First-principles data

When Na2LiRhH6 [No. 164] is calculated with G₀W₀@r2SCAN (with r2SCAN's spin-orbit coupling added), the calculated least direct gap by G0W0 with spin-orbit coupling is 5.23 eV and the calculated excess of the least direct gap over the band gap by G0W0 with spin-orbit coupling is 0.04 eV.
We ran r²SCAN on Lu2NiIr [No. 225] and found that its density is 13.75 g/cm³, its energy above competing phases is 5 meV/atom, its cohesive energy is 5.87 eV/atom and its states at Fermi level is 0.48 per eV per atom.
We ran r²SCAN on K2TeI2Cl4 [No. 87] and found that its calculated band gap is 2.20 eV.
When CaTi2N2 [I4/mmm] is calculated with r²SCAN, the density is 3.89 g/cm³, the energy above competing phases is 653 meV/atom, the cohesive energy is 5.11 eV/atom and the states at Fermi level is 0.51 per eV per atom.
We ran r²SCAN on NaCu2ZnS3 [No. 160] and found that its volume is 17.9 Å³ per atom.
As measured, CdGa2S4 (I-4) has a hole mass of 0.59 m_e (single crystal, 10 K, analysis of measured exciton spectra). When defect chalcopyrite CdGa2S4 is calculated with r2SCAN+rVV10, the hole mass in the heaviest direction is 1.38 mₑ, the holes' distance to the next band at their edge is 0.00 eV, the electrons' least distance to the next band, among the states near their edge is 1.05 eV and the holes' least distance to the next band, among the states near their edge is 0.00 eV.
We ran isotropic Eliashberg theory in PBEsol on LaLuCd2 [Fm-3m] and found that its superconducting temperature by isotropic Eliashberg theory is 2.0 K.
When CaAlSi [No. 194] is calculated with r²SCAN, the least plasma energy over polarisations is 3.36 eV, the share of sunlight that a flat surface absorbs is 55 %, the plasmonic quality −ε1/ε2 at 555 nm is 0.00, the reflectance at 555 nm is 38 %, the transmittance of daylight through a film 10 nm thick is 41 % and the contrast of the reflectance between polarisations at 555 nm is 5 points.